Calculated properties

formula & symmetry & case & theory & remark & result & measured \\
\hline
CoP3 & Im-3 & - & revPBE+D3 & - & elastic tensor component C33 352 GPa; elastic tensor component C44 120 GPa; elastic tensor component C66 120 GPa & - \\
Zn2In2S5 & R3m & on the r2SCAN+rVV10 structure & r2SCAN0 & - & calculated Eg (direct) 1.68 eV & band gap = 2.65 eV (IIIa, 77 K, direct, E perpendicular to c, reflection) \\
rocksalt LaS & - & - & BEEF-vdW & the same as without the splitting, since it is a metal in BEEF-vdW & NAC-corrected ω_max at Γ 248 1/cm & - \\
diamond cubic Si & Fd-3m & - & LAK & the same as without the splitting, since it has no polar mode & NAC-corrected ω_max at Γ 524 1/cm & zone-centre LO phonon = 63 meV (300 K) \\
L21 Pd2TiIn & - & - & GGA-PBE & - & spin magnetic moment of Ti 0.00 μB & - \\
K3Cr2P3S12 & P21/c & - & revTPSS & it relaxed far from the starting structure & mean atomic volume 29 Å³/atom & volume = 26.15 Å³/atom (diffraction) \\
tetragonal KO2 & I4/mmm & - & r²SCAN & - & mean atomic volume 16 Å³/atom & volume = 18.16 Å³/atom (diffraction) \\
HfMo2 & Fd-3m & - & revTPSS & - & mean atomic volume 18 Å³/atom & volume = 17.90 Å³/atom (diffraction) \\